Ba5OSe4 [I4/mmm] by SevenNet-l3i5 (machine-learned potential) -> bulk modulus B 36 GPa
simple hexagonal Sn by PET-OMAD-S (machine-learned potential) -> bulk modulus B 55 GPa [experiment: Sn (I41/amd): bulk modulus 52 GPa (commercial purity)]
GeNiPtSi [Pm] by PET-OMat-S (machine-learned potential) -> bulk modulus B 147 GPa
AlFe3SiY [P63/mmc] by MACE-MPA-0 (machine-learned potential) -> bulk modulus B 123 GPa
AlN [Fm-3m] by DFT (PBE) -> bulk modulus B 252 GPa [experiment: bulk modulus 221 GPa (rocksalt)]
Mo3N4W [P2/m] by PET-OMat-S (machine-learned potential) -> bulk modulus B 348 GPa
Ba2ZrSnO6 [P4/mmm] by MACE-MPA-0 (machine-learned potential) -> bulk modulus B 141 GPa
FeInO3 [Pm-3m] by SevenNet-0 (machine-learned potential) -> bulk modulus B 124 GPa
GePd2Si3V2 [Pm] by PET-OMat-S (machine-learned potential) -> bulk modulus B 142 GPa
anatase-type O2Zr by rigid-ion Morse (force field) -> bulk modulus B 201 GPa [experiment: O2Zr (phase not stated): bulk modulus 212 GPa]
B4P2AsSb [Cm] by GFN1-xTB (tight binding) -> bulk modulus B 149 GPa
rhombohedral Sb2Se3 by PBE+D3(BJ) -> bulk modulus B 41 GPa [experiment: Sb2Se3 (Pnma): bulk modulus 30 GPa (powder, pressure-volume equation of state)]
rock-salt NSc [Fm-3m] by DFT (LDA) -> bulk modulus B 221 GPa [experiment: bulk modulus 221 GPa (powder, synchrotron XRD in a diamond anvil cell to 53.9 GPa)]
Sr2GeTe3 [P-3m1] by SevenNet-0 (machine-learned potential) -> bulk modulus B 32 GPa
SrMgS2 [P4/mmm] by DFT (PBEsol) -> bulk modulus B 61 GPa
CGa2S [R-3m] by PET-MAD-S 1.6 (machine-learned potential) -> bulk modulus B 148 GPa
ZnMnSeTe [Pm] by MACE-MPA-0 (machine-learned potential) -> bulk modulus B 58 GPa
rock-salt SSc by PET-OMAD-S (machine-learned potential) -> bulk modulus B 105 GPa
wurtzite InP by DFT (PBE) -> bulk modulus B 59 GPa [experiment: InP (F-43m): bulk modulus 71 GPa (from measured elastic constants)]
IrRuSi4 [R-3m] by PET-OMat-S (machine-learned potential) -> bulk modulus B 174 GPa
Ge4Se5Sn [R3m] by PET-OMat-S (machine-learned potential) -> bulk modulus B 33 GPa
L12 Pt3Zn [Pm-3m] by DFT (PBEsol) -> bulk modulus B 247 GPa
MoN4Ti2V [Cm] by PET-MAD-S 1.6 (machine-learned potential) -> bulk modulus B 285 GPa
fcc Al by DFT (PBE) -> bulk modulus B 78 GPa [experiment: bulk modulus 70 GPa]
Cd6S5Te [P3m1] by Stillinger-Weber (force field) -> bulk modulus B 59 GPa
Pb6Se7Sn [R-3] by DFT (PBE) -> bulk modulus B 47 GPa
Li6MoO6 [R-3] by PET-MAD-S 1.6 (machine-learned potential) -> bulk modulus B 94 GPa
AlCoCu [P3m1] by PET-OMat-S (machine-learned potential) -> bulk modulus B 132 GPa
FeB-type SiTi by DFT (PBEsol) -> bulk modulus B 156 GPa
AlMoOs2 [Fm-3m] by DFT (LDA) -> bulk modulus B 314 GPa
Na2GeO2 [P212121] by SevenNet-l3i5+D3(BJ) (machine-learned potential) -> bulk modulus B 41 GPa
Al2LuO6Y [P-3m1] by MACE-MPA-0+D3(BJ) (machine-learned potential) -> bulk modulus B 178 GPa